compound; space group; system; theory; remark; highest zone-center phonon [cm-1]; experiment
hexagonal cadmium(II) telluride; -; under biaxial strain of +3% in the (0001) plane, other dimensions fixed; DFT-PBE; without LO-TO splitting; 126; unstrained CdTe (F-43m): highest zone-centre phonon = 141 cm⁻¹ (Raman scattering)
RuIr; P4/mmm; +1.5% shear strain between [001] and [110]; revPBE; without LO-TO splitting; 166; -
MoWS4; -; 2D sheet; Stillinger-Weber (force field); without LO-TO splitting; 498; -
zinc-blende gallium(III) nitride; F-43m; +2.4% strain along [001], no Poisson relaxation; Tersoff (force field); without LO-TO splitting; 761; unstrained GaN (F-43m): highest zone-centre phonon = 552 cm⁻¹
wurtzite mercuric sulfide; -; -2.4% [11-20] uniaxial strain; Stillinger-Weber (force field); without LO-TO splitting; 353; unstrained HgS (cinnabar, P3121): highest zone-centre phonon = 347.6 cm⁻¹ (powder, Raman spectroscopy)
monoclinic Sn2Ge3Te5; C2/m; -; MACE-MPA-0 (machine-learned potential); without LO-TO splitting; 137; -
rhombohedral TaTi4C5; R-3m; -; GFN1-xTB (tight binding); without LO-TO splitting; 659; -
tetragonal In2PAs; P-4m2; -; DFT-PBEsol; without LO-TO splitting; 300; -
Rb4GaVF12; P-3m1; -; DFT-PBEsol; without LO-TO splitting; 687; -
Y4As2Te3; P-43m; -; PET-MAD-S 1.6 (machine-learned potential); without LO-TO splitting; 193; -
orthorhombic HfZrO4; Pmmn; -; DFT (LDA); without LO-TO splitting; 675; -
tetragonal RbKH2; P4/mmm; -; PET-OMat-S (machine-learned potential); without LO-TO splitting; 742; -
cubic strontium monoselenide (SrSe); Fm-3m; sheared by +2.4% between the [001] and [110] axes; DFT (LDA); without LO-TO splitting; 145; unstrained SrSe (Fm-3m): zone-centre TO phonon = 141 cm⁻¹
rhombohedral AlYN2; R-3m; -; DFT-PBE; without LO-TO splitting; 609; -
tetragonal Al2CuRu; P4/mmm; -; DFT-PBEsol; without LO-TO splitting; 360; -
sinoite (disilicon dinitride oxide); -; biaxially strained by +2.4% in the (010) plane; DFT-PBEsol; without LO-TO splitting; 1017; -
cubic CoTi; Pm-3m; biaxially strained by -1.5% in the (001) plane; PET-OMat-S (machine-learned potential); without LO-TO splitting; 226; -
trigonal In2PN; P3m1; -; MACE-MPA-0 (machine-learned potential); without LO-TO splitting; 473; -
Pb3SnTi2O9; Cmmm; -; MACE-MPA-0 (machine-learned potential); without LO-TO splitting; 769; -
molybdenum(IV) sulfide (MoS2); -; 2D sheet, at the lattice parameters of MoSe2; DFT-PBE; without LO-TO splitting; 436; -
hexagonal NaK5Te3; P-62m; -; SevenNet-0 (machine-learned potential); without LO-TO splitting; 190; -
tetragonal dimolybdenum phosphide (Mo2P); I4_1/amd; -; PET-OMat-S (machine-learned potential); without LO-TO splitting; 364; -
ZrMoSi4; P2; -; MACE-MPA-0 (machine-learned potential); without LO-TO splitting; 377; -
InGaP2; P3m1; -; DFT (LDA); without LO-TO splitting; 363; InGaP2 (alloy, F-43m): highest zone-centre phonon = 372 cm⁻¹ (infrared transmission)